Computed values

tetragonal rutile SnO₂
functional: DFT (LDA)
theoretical direct gap E_g,dir: 0.992 eV
expt.: band gap = 3.6 eV (n-type)

TiTe3 (P21/m)
functional: HSE06+D3(BJ)
remark: doubtful: it includes the strain energy of another functional's geometry
E_form: -0.59 eV per atom

tetragonal La₂RhNiB₂N₂ (P-4m2)
functional: DFT-PBEsol
elastic stiffness c33: 288.2 GPa
elastic stiffness c44: 71.15 GPa
isotropic Poisson ratio (VRH): 0.308
polycrystalline longitudinal sound velocity: 6.008 km s⁻¹
polycrystalline transverse sound velocity: 3.163 km s⁻¹
Debye temperature (elastic): 446.2 K

δ′-Ti₂N (I4₁/amd), +2.4% uniaxial strain parallel to [001]
functional: GFN1-xTB (tight binding)
V/N: 12.3 Å3/atom
expt.: unstrained Ti2N (I41/amd): volume = 12.58 Å³/atom (diffraction)

Pb4Sn3S6Se (Cm)
functional: PET-OMAD-S (machine-learned potential)
remark: without LO-TO splitting
highest optical phonon frequency at Γ: 215 cm-1

monoclinic Cd₂SnSe₃S (Cm)
functional: DFT-HSE06
V/N: 29.6 Å3/atom

NbIr2Al5 (I4/mmm)
functional: MACE-MPA-0 (machine-learned potential)
E_form: -0.64 eV per atom

cubic SrCu₃Ge₄O₁₂ (Im-3), lattice fixed to that of SrCu₃Sn₄O₁₂
functional: DFT-r2SCAN
remark: doubtful: two programs disagree under PBEsol
bulk elastic modulus: 84 GPa

hexagonal La₆InPb₂ (P-62m)
functional: DFT (LDA)
remark: doubtful: it includes the strain energy of another functional's geometry
E_form: -0.47 eV per atom

tetragonal Cd₄ZnS₅ (I-4m2)
functional: DFT-PBEsol
remark: without LO-TO splitting
highest optical phonon frequency at Γ: 302 cm-1

monoclinic Ba₅Se₂I₆ (C2/m)
functional: r2SCAN+rVV10
theoretical electronic band gap: 2.35 eV

tetragonal LaAg₂SbO₂Se₂ (P4mm)
functional: DFT-PBEsol
lowest optical phonon frequency at Γ (imaginary shown as negative): -96.23 cm-1